Computed values

Calculations on SrCoOSe (Cmcm) with GGA-PBEsol yield a heat of formation of -1.4 eV per atom.

Calculations on TiGe3O8 (C2/m) with rigid-ion Morse (force field) yield a cell volume per atom of 10 A^3/atom.

With PBE0@PBE, we obtain for Ga2Al2P3As (Pm) (+3.6% strain applied along the [100] axis) a theoretical smallest valence-to-conduction band gap at the same k-point of 2.740 eV.

Calculations on AgCrS2 (R-3m) (keeping the AuCrS2 lattice) with GGA-PBE yield a conduction-band effective mass of 0.59 m0.

Calculations on LaAu (Pm-3m) with vdW-DF-C09 yield a cell volume per atom of 25 A^3/atom.

Calculations on GaP (R-3m) with r2SCAN meta-GGA (remark: doubtful: it includes the strain energy of another functional's geometry) yield an energy relative to zinc blende of 148.8 meV atom⁻¹.

Calculations on Ga5BP6 (Cm) with GGA-PBEsol yield a unit-cell parameter a of 6.462 angstrom, a unit-cell edge length b of 11.21 angstrom, a cell length c of 6.463 angstrom, a D_calc of 4.097 g/cm3, an average nearest-neighbor distance of 2.189 angstrom and a β (conventional cell) of 109.3 deg.

Calculations on a free-standing 2D crystal of PtSSe (strained -1.5% along both in-plane axes) with GGA-PBEsol yield an electron affinity of 4.4 eV.

Calculations on Ni2GeTi (Pmmn) with GGA-PBEsol yield a cell volume per atom of 12 A^3/atom.

Calculations on CaNiGeH (P4/nmm) (biaxial ε_∥ = -0.5%, (100) plane) with GGA-PBEsol yield a density of states within about 0.2 eV of the Fermi energy of 0.356 states/eV per atom, an E_strained − E_unstrained of 0.369 meV atom⁻¹ and an average in-plane normal stress (+ tensile, − compressive) of -0.633 GPa.

With WC, we obtain for Sb2O4Se (C2/m) (under 6 GPa) a cell volume per atom of 21 A^3/atom.

Calculations on rock salt InAs (Fm-3m) with GFN1-xTB (tight binding) yield a cell volume per atom of 20 A^3/atom. Measurements on InAs (F-43m) find a volume of 27.79 Å³/atom (diffraction).

Calculations on CdGa2S4 (Fd-3m) (+1.2% uniaxial strain along [001]) with MACE-MPA-0+D3(BJ) (machine-learned potential) yield a cell volume per atom of 20 A^3/atom. In the lab, unstrained CdGa2S4 (I-4) shows a volume of 22.37 Å³/atom (diffraction).

With r2SCAN meta-GGA, we obtain for Si5GeP8 (Cc) a heat of formation of 0.0 eV per atom.

With PW91, we obtain for SnO2 (P3_121) a theoretical smallest valence-to-conduction band gap at the same k-point of 1.991 eV. When SnO2 (P42/mnm) is measured, the band gap is 3.5 eV (n-type electrode).

With PET-OMat-S+D3(BJ) (machine-learned potential), we obtain for LiNbO3-type ZnGeO3 (R3c) (biaxial ε_∥ = +1%, (10-10) plane) a cell volume per atom of 10 A^3/atom.

Calculations on HfWCTi (R3m) with MACE-MPA-0 (machine-learned potential) yield a bulk modulus K of 161 GPa.

With LAK, we obtain for LaBi2 (Cmce) (keeping the YBi2 lattice) a density of states within about 0.4 eV of the Fermi energy of 0.372 states/eV per atom.

Calculations on Zr4CN3 (Cmmm) (biaxial ε_∥ = +0.75%, (001) plane) with RPBE yield a density of states within about 0.2 eV of the Fermi energy of 0.289 states/eV per atom.

With PBE0, we obtain for Mg2PBr (R3m) a theoretical smallest valence-to-conduction band gap at the same k-point of 1.860 eV.

Calculations on Fe3Co2Ni (P4/mmm) (+1% biaxial strain in the (100) plane, other dimensions held) with GGA-PBE yield a density of states within about 0.2 eV of the Fermi energy of 1.051 states/eV per atom, a spin polarization near E_F of -71.07 %, a maximum atom-resolved spin moment of 2.813 μ_B, an E_strained − E_unstrained of 2.183 meV atom⁻¹ and an average in-plane normal stress (+ tensile, − compressive) of 3.627 GPa.

Calculations on MgNi2Zn (Fm-3m) with r2SCAN meta-GGA yield a theoretical bandgap of 0.0 eV.

With r2SCAN meta-GGA, we obtain for WO3 (P4/nmm) a D_calc of 6.869 g/cm3, an average nearest-neighbor distance of 1.829 angstrom, a unit-cell parameter a of 5.327 angstrom, a cell length c of 3.950 angstrom and a shortest W–X distance (X any atom) of 1.757 angstrom. Experiment gives it a = 5.25, c = 3.915 Å (tetragonal, above 700 °C). Experiment gives WO3 (P21/c) a density of 7.27 g/cm³ (X-ray density).

Calculations on Pd2GeSi (P2_1) with PET-OMAD-S (machine-learned potential) (remark: doubtful: it relaxed to a cell whose proportions differ from the given one's by over 8%) yield a heat of formation of -0.5 eV per atom.

With PET-OMat-S (machine-learned potential), we obtain for GeSi11C2 (R3m) (biaxial ε_∥ = -1.2%, (0001) plane) an E_strained − E_unstrained of 2.894 meV atom⁻¹ and an average in-plane normal stress (+ tensile, − compressive) of -2.224 GPa.

With GGA-PBEsol, we obtain for CdGePAs (R3m) (-2% uniaxial strain along [0001]) a unit-cell parameter a of 4.100 angstrom, a cell length c of 19.75 angstrom, a D_calc of 5.040 g/cm3, an average nearest-neighbor distance of 2.440 angstrom, a shortest As nearest-neighbour distance of 2.369 angstrom and a maximum distance from As to its first-shell neighbors of 2.527 angstrom.

Calculations on SnSi5C3Ge3 (P3m1) with GGA-PBEsol yield a heat of formation of 0.1 eV per atom.

With r2SCAN meta-GGA, we obtain for Ca2ScNbO6 (P4/mmm) (remark: doubtful) a hole effective mass m_h* harmonically averaged over directions of 1.380 m0.

Calculations on Sn2Si3Ge5 (I-4m2) (biaxial ε_∥ = +1.2%, (001) plane) with HSE06 hybrid DFT yield a theoretical bandgap of 0.7 eV.

With r2SCAN meta-GGA, we obtain for C54-TiSi2 (under 2.5 GPa) a maximum distance from Ti to its first-shell neighbors of 2.760 angstrom and a relative volume variation of -1.643 %.

Calculations on Mn2FeNi3 (Pmmm) with GGA-PBEsol yield a theoretical bandgap of 0.0 eV.

With HSE06 hybrid DFT, we obtain for In3BP2As2 (Pmm2) a theoretical smallest valence-to-conduction band gap at the same k-point of 0.599 eV.